Computed values

crystal	symmetry	case	theory	remark	result	experiment
Sn2Si3CGe4	Cm	(010) surface, 3.9 Å film	PW91	doubtful: it includes the strain energy of another functional's geometry	surface energy 0.59 J/m2	-
KNa2AuO2	Pnnm, orthorhombic	substitutional chlorine on the oxygen site, 12.5% Cl	r²SCAN	-	calculated widest gap near the Fermi level 1.578 eV; calculated gap between filled and empty levels 0.000 eV	-
MnCo2(0001) surface	P-3m1, trigonal	17.9 Å film	PBEsol	doubtful	mean distance to the nearest neighbour 2.381 Å; distance between the film's outermost nuclei 15.67 Å; shortest distance between two atoms 2.354 Å	-
Mo2Te3S	Cm	sheet, 3 layers	r²SCAN	doubtful	electron affinity 3.70 eV	-
CuZnAsBr	R3m, rhombohedral	-	PBE+D3(BJ)	-	density of states within about 0.2 eV of the Fermi level 0.247 states/eV per atom; mean Fermi velocity 6.752 10⁵ m/s	-
Ni2Cu5	C2/m, monoclinic	-	PBEsol	-	volume 11.0 Å³/atom	-
InAlN2(100) surface	Pmn21, orthorhombic	6.6 Å film	LDA	-	electron affinity 4.56 eV	-
Ge2BiSbTe5	Cm	(010) surface, 12.3 Å film	PBE	-	calculated band gap 0.58 eV	-
CaBi2(001) surface	Cmcm, orthorhombic	9.0 Å film	rSCAN	-	work function 3.69 eV	-
wurtzite AlN(10-10) surface	P63mc, hexagonal	5.4 Å film	LDA	-	mean distance to the nearest neighbour 1.785 Å; distance between the film's outermost nuclei 3.470 Å; shortest distance between two atoms 1.763 Å	-
Sc2O3	R-3c, rhombohedral	-	r²SCAN+rVV10	-	formation energy -3.89 eV/atom	Sc2O3 (Ia-3): formation enthalpy = -1906.7 kJ/mol (298 K)
rock-salt AgCl	Fm-3m	-	PBE+D3	-	calculated band gap 0.90 eV	band gap = 3.0 eV
SnSiO4	I-4	(100) surface, 13.1 Å film	LDA	-	ionization potential 8.46 eV	-
CoFe(10-10) surface	R-3m, rhombohedral	4.3 Å film	PBEsol	-	magnetic moment 2.21 μB/atom	-
CO2(0001) surface	P3121, trigonal	7.7 Å film	PBE+D3(BJ)	doubtful: it includes the strain energy of another functional's geometry	surface energy -0.90 J/m2	-
HfC	P63mc, hexagonal	-	PBEsol	-	lattice constant a 3.761 Å; lattice constant c 9.245 Å	-
HfZrGe2O8	I-4	neutral O vacancy (site 2 of 2), 24-atom cell	HSE06@PBE	-	calculated widest gap near the Fermi level 4.065 eV; calculated gap between filled and empty levels 4.065 eV	-
GaAs	P3m1, trigonal	substitutional carbon on the arsenic site, 1 in 18	r²SCAN	-	lattice constant a 3.945 Å; lattice constant c 6.534 Å; mean distance from the doped site to its 4 nearest neighbours 2.041 Å; change in volume per atom -3.317 %	-
CdZnSeTe(11-20) surface	R3m, rhombohedral	4.3 Å film	optB88-vdW	-	surface energy 0.34 J/m2	-
Co3NiSi8	Pmmm, orthorhombic	substitutional arsenic on the silicon site (next to 4 Co), 1 in 16	PET-OMat-S (machine-learned potential)	-	substitution energy 0.79 eV	-
LaB4C2	P4/mmm, tetragonal	neutral lanthanum-site vacancy, 28-atom cell	LDA	-	mean outward shift of the defect site's first shell of neighbours 0.000 Å; largest shift of a host atom 0.035 Å	-
WMoTe4	Cm, monoclinic	-	r²SCAN+rVV10	-	formation energy -0.19 eV/atom	-
RhTe2	Pnnm	(100) surface, 5.4 Å film	PBEsol	-	work function 4.71 eV	-
ZnAl	R-3m, rhombohedral	neutral aluminum-site vacancy, 50-atom cell	PBE	-	mean outward shift of the defect site's first shell of neighbours -0.063 Å; largest shift of a host atom 0.088 Å	-